First-principles data

According to DFT-PBEsol, Cd7S4Te2Se [Imm2] has a volume of 27.6 Å³/atom.

At the DFT-PBEsol level, Mg7ZnSi4 [P-43m] shows a volume of 20.5 Å³/atom.

According to DFT-PBEsol, cubic Laves phase NbCr2 has a volume of 13.5 Å³/atom. As measured, NbCr2 (Fd-3m) has a volume of 14.13 Å³/atom (diffraction).

According to DFT-PBEsol, MgPb2SnS4 [C2/m] has a volume of 23.2 Å³/atom.

At the HISS level, Sr2Mn2OS2F2 [I4/mmm] shows a volume of 17.0 Å³/atom.

According to DFT (r2SCAN), Li2Pb [Cmcm] has a volume of 20.4 Å³/atom.

At the DFT-PBEsol level, zinc-blende boron phosphide (-2% uniaxial strain parallel to [110]) shows a volume of 11.4 Å³/atom. In the lab, unstrained BP (F-43m) shows a volume of 11.68 Å³/atom (diffraction).

According to DFT (r2SCAN), La2SbO2 [I4/mmm] has a volume of 23.1 Å³/atom.